{"compound": "Co2NiGaN", "space_group": "P4/mmm", "method": "BLYP", "atomic volume [Å^3/atom]": 11}
{"compound": "SiGe7", "space_group": "Cm", "system": "at 1 GPa", "method": "Tersoff (force field)", "atomic volume [Å^3/atom]": 22}
{"compound": "lead metastannate (PbSnO3)", "space_group": "P4mm", "method": "LDA", "atomic volume [Å^3/atom]": 13, "measured": "PbSnO3 (Fd-3m): volume = 15.39 Å³/atom (diffraction)"}
{"compound": "ordered Mg0.5Zn0.5Al2O4", "space_group": "Cm", "system": "+0.75% (001) biaxial strain", "method": "r2SCAN", "atomic volume [Å^3/atom]": 10}